{"compound": "Ga2AlN2Sb", "space_group": "P3m1", "method": "r²SCAN+rVV10", "lattice constant a [Å]": 3.126, "lattice constant c [Å]": 11.46, "density [g/cm³]": 5.412, "mean distance to the nearest neighbour [Å]": 2.065}
{"compound": "Co2ReGa", "space_group": "Fm-3m", "method": "LDA", "remark": "doubtful", "formation energy [eV per atom]": 0.08}
{"compound": "ZnSnO2", "space_group": "P4mm", "method": "LDA", "theoretical band gap [eV]": 1.45}
{"compound": "TlMnF3", "space_group": "Pm-3m", "method": "PBE", "mean electron effective mass [electron masses]": 0.51}
{"compound": "Mg3ZnCd2S3Se3", "space_group": "Cm", "system": "ε = +3% along [010], all other strain components zero", "method": "PET-MAD-S 1.6 (machine-learned potential)", "energy relative to the unstrained cell [meV/atom]": 5.953, "uniaxial stress, positive in tension [GPa]": 2.510}
{"compound": "Tl2As2HfS6", "space_group": "P-3", "method": "PBE", "lowest optical phonon at the zone centre (negative if imaginary) [cm⁻¹]": 30.73, "mean electronic relative permittivity": 8.021, "long-wavelength refractive index (mean over directions)": 2.832}
{"compound": "14H-SiC", "method": "PBE+D3(BJ)", "remark": "doubtful: it includes the strain energy of another functional's geometry", "formation energy [eV per atom]": -0.29, "experiment": "SiC (cubic, beta, F-43m): formation enthalpy = -65.3 kJ/mol (298.15 K)"}
{"compound": "CoBC", "space_group": "P-6m2", "method": "PBE", "density of states within about 0.2 eV of the Fermi level [states/eV per atom]": 1.016, "mean Fermi velocity [10⁵ m/s]": 1.915, "spin polarisation near the Fermi level [%]": -86.93, "largest spin moment on one atom [μB]": 1.584}
{"compound": "Co", "space_group": "Fm-3m", "method": "LDA", "remark": "doubtful", "bulk modulus [GPa]": 285, "experiment": "bulk modulus = 182 GPa (300 K)"}
{"compound": "MoSSe", "space_group": "P63mc", "system": "ε = +1.6% along [1-100], all other strain components zero", "method": "GFN1-xTB (tight binding)", "remark": "doubtful: it relaxed to a cell whose proportions differ from the given one's by over 8%", "mean electron effective mass [electron masses]": 0.86}
{"compound": "In2SeS", "space_group": "Pm", "system": "+1.2% biaxial strain in the (001) plane", "method": "HSE06@PBE", "theoretical smallest direct gap [eV]": 0.910}
{"compound": "Hf2CN", "space_group": "P4/mmm", "system": "ε_biax = -2.4% in the (001) plane", "method": "revTPSS", "theoretical band gap [eV]": 0.00}
{"compound": "Ta2CN", "space_group": "P-6m2", "method": "PBEsol", "theoretical band gap [eV]": 0.00}
{"compound": "Sr2SnNbO6", "space_group": "P4/mmm", "system": "pressurized to 9 GPa", "method": "r2SCAN", "lattice constant a [Å]": 3.981, "density [g/cm³]": 6.301, "mean distance to the nearest neighbour [Å]": 2.158, "mean distance from the Sn site to its 6 nearest neighbours [Å]": 1.994}
{"compound": "B2 PdIn", "method": "PBE", "density of states within about 0.2 eV of the Fermi level [states/eV per atom]": 0.396, "mean Fermi velocity [10⁵ m/s]": 9.445}
{"compound": "AgI", "space_group": "P63mc", "system": "started as P63mc", "method": "HSE06@PBE", "theoretical smallest direct gap [eV]": 2.402, "experiment": "AgI (wurtzite, P63mc): band gap = 2.8 eV (300 K)"}
{"compound": "Hf2Zr3VN6", "space_group": "C2", "system": "+3% uniaxial strain along [010], other dimensions held", "method": "r2SCAN", "mean distance to the nearest neighbour [Å]": 2.238, "shortest distance from Hf to its first shell of neighbours [Å]": 2.221, "longest distance from Hf to its first shell of neighbours [Å]": 2.269}
{"compound": "CdZnO2", "space_group": "P-4m2", "method": "HSE03", "theoretical band gap [eV]": 1.25}
{"compound": "PbH2", "space_group": "Pnma", "method": "HSE06@PBE", "theoretical band gap [eV]": 1.38}
{"compound": "AuZn", "space_group": "Pm-3m", "system": "constrained to the CuZn lattice", "method": "PBE", "bulk modulus [GPa]": 342}
{"compound": "BaPbSn2O6", "space_group": "P4/mmm", "system": "ε_[001] = +1%, uniaxial", "method": "PBE", "mean electron effective mass [electron masses]": 0.21}
{"compound": "AgScPBr", "space_group": "R3m", "method": "PBE", "remark": "doubtful", "mean electron effective mass [electron masses]": 1.32}
{"compound": "GeSi3O8", "space_group": "P312", "method": "MACE-MPA-0+D3(BJ) (machine-learned potential)", "energy relative to the P3 order [meV/atom]": -0.288}
{"compound": "MgZnO2", "space_group": "Pmn21", "method": "PBE", "volume [Å³ per atom]": 12.3}